band alignment in G0W0 (on r2SCAN's bands) run on PbHg2I6 in C2/c, (100) surface finished: ionization energy (G0W0) = 7.31 eV, E_vac − E_CBM (G0W0, most stable face) = 4.32 eV
band alignment in G0W0 (on r2SCAN's bands) run on ZnTe (zinc telluride) in F-43m, (110) facet finished: ionization energy (G0W0) = 6.19 eV, E_vac − E_CBM (G0W0, most stable face) = 3.54 eV [experiment: ionisation energy 5.75 eV ((110) face); ZnTe (F-43m): electron affinity 3.5 eV (300 K)]
band alignment in G0W0 (on r2SCAN's bands) run on K2WO4 in C2/m, (001) surface (remark: about 2.0 eV less on a face of like energy) finished: ionization energy (G0W0) = 8.56 eV, depth of the G0W0 quasiparticle conduction band edge below the vacuum level = 1.19 eV, depth of the G₀W₀ valence band maximum below the water oxidation level at pH 7 = 3.31 eV
band alignment in G0W0 (on r2SCAN's bands) run on (11-20)-oriented Cd5Te4S surface in R3m finished: ionization energy (G0W0) = 6.24 eV, E_vac − E_CBM (G0W0, most stable face) = 4.88 eV
band alignment in G0W0 (on r2SCAN's bands) run on (010)-oriented BiCd2O6As surface in Cmc21 finished: ionization energy (G0W0) = 7.75 eV, depth of the G0W0 quasiparticle conduction band edge below the vacuum level = 3.93 eV, G0W0 hole injection barrier from GaAs at the lowest-energy surface = 2.01 eV, G0W0 limiting barrier height from GaAs = 0.24 eV, E_CBM − E_CBM(GaAs) for the most stable facet in G₀W₀ = 0.24 eV
band alignment in G0W0 (on r2SCAN's bands) run on Sn6SiO8 in F-43m, (110) surface (remark: the crystal distorts in a learned potential) finished: ionization energy (G0W0) = 5.65 eV, depth of the G0W0 quasiparticle conduction band edge below the vacuum level = 2.93 eV, hole barrier height Φ_h from rutile-phase TiO2 (G0W0) = -2.53 eV, minimum band offset relative to rutile TiO2 (G0W0) = -2.53 eV, ΔE_c relative to rutile TiO2 (G₀W₀, lowest-energy surface) = 1.85 eV
band alignment in G0W0 (on r2SCAN's bands) run on CdInPS in Pmn21, (100) surface finished: ionization energy (G0W0) = 6.36 eV, depth of the G0W0 quasiparticle conduction band edge below the vacuum level = 4.72 eV
band alignment in G0W0 (on r2SCAN's bands) run on (110)-oriented MoBi2O6 surface in C2/m (remark: about 1.1 eV more on a face of like energy; the crystal distorts in a learned potential) finished: ionization energy (G0W0) = 6.75 eV, E_vac − E_CBM (G0W0, most stable face) = 4.09 eV
band alignment in G0W0 (on r2SCAN's bands) run on (001)-oriented Ta3LiO8 surface in P21/c finished: ionization energy (G0W0) = 10.43 eV, E_vac − E_CBM (G0W0, most stable face) = 4.79 eV
band alignment in G0W0 (on r2SCAN's bands) run on (0001)-oriented Tl2ZrB2O6 surface in R-3m finished: ionization energy (G0W0) = 6.38 eV, E_vac − E_CBM (G0W0, most stable face) = 0.89 eV
band alignment in G0W0 (on r2SCAN's bands) run on (001)-oriented SmRbGeSe4 surface in P212121 (remark: 4f levels left out) finished: ionization energy (G0W0) = 4.83 eV, depth of the G0W0 quasiparticle conduction band edge below the vacuum level = 1.67 eV, G₀W₀ band-edge margin for HER at pH 7 = 2.36 eV, depth of the G₀W₀ valence band maximum below the water oxidation level at pH 7 = -0.42 eV, G₀W₀ minimum band-edge margin for overall water splitting at neutral pH on the lowest-energy surface = -0.42 eV
band alignment in G0W0 (on r2SCAN's bands) run on (10-1)-oriented Ti2PbO6 surface in C2/m (remark: about 0.3 eV more on a face of like energy) finished: ionization energy (G0W0) = 8.21 eV, E_vac − E_CBM (G0W0, most stable face) = 5.93 eV
band alignment in G0W0 (on r2SCAN's bands) run on (310)-oriented TiBi2O5 surface in Cmc21 finished: ionization energy (G0W0) = 8.01 eV, E_vac − E_CBM (G0W0, most stable face) = 3.73 eV
band alignment in G0W0 (on r2SCAN's bands) run on YPS4 (yttrium thiophosphate) in P-1, (001) facet finished: ionization energy (G0W0) = 7.71 eV, E_vac − E_CBM (G0W0, most stable face) = 4.11 eV
band alignment in G0W0 (on r2SCAN's bands) run on Sr3Al2O6 (tristrontium aluminate) in P21/c, (010) facet finished: ionization energy (G0W0) = 6.04 eV, depth of the G0W0 quasiparticle conduction band edge below the vacuum level = 0.37 eV
band alignment in G0W0 (on r2SCAN's bands) run on (010)-oriented ZnCs2Te2 surface in Ibam finished: ionization energy (G0W0) = 4.56 eV, E_vac − E_CBM (G0W0, most stable face) = 0.90 eV
band alignment in G0W0 (on r2SCAN's bands) run on (011)-oriented beta-aluminium titanate surface in Cmcm finished: ionization energy (G0W0) = 8.48 eV, depth of the G0W0 quasiparticle conduction band edge below the vacuum level = 2.74 eV
band alignment in G0W0 (on r2SCAN's bands) run on K3SbS3 (potassium trithioantimonate(III)) in P213, (100) facet (remark: about 0.7 eV more on a face of like energy) finished: ionization energy (G0W0) = 5.51 eV, depth of the G0W0 quasiparticle conduction band edge below the vacuum level = 0.99 eV, depth of the G₀W₀ valence band maximum below the water oxidation level at pH 7 = 0.25 eV, G₀W₀ minimum band-edge margin for overall water splitting at neutral pH on the lowest-energy surface = 0.25 eV
band alignment in G0W0 (on r2SCAN's bands) run on scheelite-type sodium technetate(VII), (101) facet (remark: about 1.1 eV more on a face of like energy) finished: ionization energy (G0W0) = 8.39 eV, depth of the G0W0 quasiparticle conduction band edge below the vacuum level = 3.09 eV, depth of the G₀W₀ valence band maximum below the water oxidation level at pH 7 = 3.14 eV
band alignment in G0W0 (on r2SCAN's bands) run on (01-1)-oriented AsTeSe2 surface in P1 (remark: from the mean of two faces 0.7 eV apart) finished: ionization energy (G0W0) = 5.72 eV, E_vac − E_CBM (G0W0, most stable face) = 4.89 eV
band alignment in G0W0 (on r2SCAN's bands) run on BaSrTa2O7 in Immm, (001) surface finished: ionization energy (G0W0) = 5.56 eV, E_vac − E_CBM (G0W0, most stable face) = 1.32 eV
band alignment in G0W0 (on r2SCAN's bands) run on (10-10)-oriented TiRaO3 surface in R3m (remark: from the mean of two faces 0.5 eV apart) finished: ionization energy (G0W0) = 6.84 eV, E_vac − E_CBM (G0W0, most stable face) = 2.23 eV
band alignment in G0W0 (on r2SCAN's bands) run on CaPb2O2Br2 in C2/m, (001) surface finished: ionization energy (G0W0) = 7.14 eV, E_vac − E_CBM (G0W0, most stable face) = 3.24 eV
band alignment in G0W0 (on r2SCAN's bands) run on (110)-oriented zincblende gallium(III) phosphide surface finished: ionization energy (G0W0) = 6.16 eV, depth of the G0W0 quasiparticle conduction band edge below the vacuum level = 3.75 eV, G₀W₀ band-edge margin for HER at pH 7 = 0.27 eV, depth of the G₀W₀ valence band maximum below the water oxidation level at pH 7 = 0.90 eV, G₀W₀ minimum band-edge margin for overall water splitting at neutral pH on the lowest-energy surface = 0.27 eV [experiment: ionisation energy 6.01 eV ((110) face), electron affinity 3.74 eV ((110) face, photoemission ionisation energy less the band gap)]
band alignment in G0W0 (on r2SCAN's bands) run on (100)-oriented CdK2SiS4 surface in C2 (remark: the crystal distorts in a learned potential) finished: ionization energy (G0W0) = 7.37 eV, depth of the G0W0 quasiparticle conduction band edge below the vacuum level = 2.86 eV, G₀W₀ band-edge margin for HER at pH 7 = 1.16 eV, depth of the G₀W₀ valence band maximum below the water oxidation level at pH 7 = 2.11 eV, G₀W₀ minimum band-edge margin for overall water splitting at neutral pH on the lowest-energy surface = 1.16 eV
band alignment in G0W0 (on r2SCAN's bands) run on (011)-oriented K2AsP2 surface in Fddd, against: InP finished: ionization energy (G0W0) = 4.03 eV, depth of the G0W0 quasiparticle conduction band edge below the vacuum level = 1.96 eV, E_CBM − E_CBM(InP) for the most stable facet in G₀W₀ = 2.58 eV, G0W0 hole injection barrier from InP at the lowest-energy surface = -1.95 eV, G0W0 limiting barrier height from InP = -1.95 eV
band alignment in G0W0 (on r2SCAN's bands) run on (010)-oriented Ba4DyO10B3 surface in Cm, atoms: as cut (remark: from the mean of two faces 1.7 eV apart; 4f levels left out) finished: ionization energy (G0W0) = 7.71 eV, depth of the G0W0 quasiparticle conduction band edge below the vacuum level = 1.34 eV
band alignment in G0W0 (on r2SCAN's bands) run on (10-10)-oriented NbPr3O4Cl6 surface in P63/m (remark: 4f levels left out) finished: ionization energy (G0W0) = 10.21 eV, E_vac − E_CBM (G0W0, most stable face) = 4.61 eV
band alignment in G0W0 (on r2SCAN's bands) run on (110)-oriented tetragonal rutile stannic oxide surface finished: ionization energy (G0W0) = 9.51 eV, depth of the G0W0 quasiparticle conduction band edge below the vacuum level = 6.56 eV [experiment: SnO2 (P42/mnm): ionisation energy 8.6 eV, electron affinity 4.5 eV]
band alignment in G0W0 (on r2SCAN's bands) run on (01-18)-oriented SnCa3Se4 surface in R-3m finished: ionization energy (G0W0) = 4.94 eV, depth of the G0W0 quasiparticle conduction band edge below the vacuum level = 2.45 eV
band alignment in G0W0 (on r2SCAN's bands) run on Sc2O2S in P63/mmc, (0001) surface (remark: about 0.5 eV more on a face of like energy) finished: ionization energy (G0W0) = 6.42 eV, E_vac − E_CBM (G0W0, most stable face) = 2.55 eV
band alignment in G0W0 (on r2SCAN's bands) run on (100)-oriented BiDy3O3 surface in C2/m (remark: about 0.6 eV more on a face of like energy; 4f levels left out) finished: ionization energy (G0W0) = 3.30 eV, depth of the G0W0 quasiparticle conduction band edge below the vacuum level = 2.24 eV, energy barrier for hole injection from silicon at the most stable face in one-shot GW = -2.63 eV, G₀W₀ limiting barrier height for carriers from silicon = -2.63 eV